DFT results

1. V7Ni intermetallic (I4/mmm): DFT-PBEsol density of states N(E) averaged over approximately E_F ± 0.2 eV 0.959 states/eV per atom, G_VRH 68.03 GPa, Hill Young's modulus E_H 183.8 GPa, elastic tensor component C11 293.1 GPa, elastic tensor component C12 173.3 GPa, elastic tensor component C13 150.5 GPa
2. In4BPAs4 (Imm2): GFN1-xTB (tight binding) mean atomic volume 24 Å^3/atom
3. zirconium silver silicide ZrAgSi (I4/mmm): DFT-PBEsol density of states N(E) averaged over approximately E_F ± 0.2 eV 0.282 states/eV per atom
4. HgCl2 (Pnma), +1.5% biaxial strain in the (100) plane: PET-OMat-S+D3(BJ) (machine-learned potential) mean atomic volume 28 Å^3/atom [measured: unstrained HgCl2 (Pnma): volume 27.37 Å³/atom (diffraction)]
5. RbCrSe2O8 (P-3), spins parallel: TASK net magnetic moment μ 0.3 Bohr magnetons per atom
6. manganese tungsten boride MnWB (P4/mbm), lattice parameters set to MoWB values: DFT-PBEsol transverse wave speed c_T in a polycrystalline solid 3.053 km s⁻¹, elastic Debye temperature θ_D 437.7 K
7. Ni4ZnGaN2 (P-6m2): DFT-PBEsol ΔE_f 0.1 eV/atom
8. MgCu2SiS2Se2 (C2): MS0 m_h* (harmonic average over directions) 0.628 m_e
9. palladium niobium telluride PdNb2Te6 (C2/m), -1.5% uniaxial strain parallel to [010]: rVV10 density of states N(E) averaged over approximately E_F ± 0.2 eV 0.276 states/eV per atom, strain energy E_s 1.457 meV atom⁻¹, uniaxial stress σ (positive in tension) -1.200 GPa
10. RbLiPtF6 (P-31c): DFT-r2SCAN calculated E_gap 3.3 eV
11. MnGeSe4 (C2/m), no spin: rVV10 a-axis length 12.52 angstrom, b 3.597 angstrom, c-axis lattice parameter 6.562 angstrom, theoretical density 5.789 g/cm3, mean distance to the closest neighbouring atom 2.462 angstrom
12. Sr3Hg2Sn2 intermetallic (Immm): DFT-PBEsol theoretical density 6.814 g/cm3, mean distance to the closest neighbouring atom 3.076 angstrom, a-axis length 4.362 angstrom, b 4.833 angstrom, c-axis lattice parameter 20.84 angstrom, average distance from the Hg site to its 3 nearest neighbors 2.856 angstrom
13. molybdenum diphosphide (Cmc21), at 6 GPa: BEEF-vdW density of states N(E) averaged over approximately E_F ± 0.2 eV 0.168 states/eV per atom
14. Hf3GeO8 (I-42m): DFT-r2SCAN mean atomic volume 11 Å^3/atom
15. urea (CH4N2O), at 2 GPa: HISS calculated direct band gap 7.631 eV, m_h* (harmonic average over directions) 4.289 m_e [measured: CH4N2O (P-421m) at ambient pressure: optical gap 6.18 eV (optical data)]
16. CuAl8 intermetallic (I4/mmm), +2% equibiaxial strain in (001): r2SCAN+rVV10 mean atomic volume 16 Å^3/atom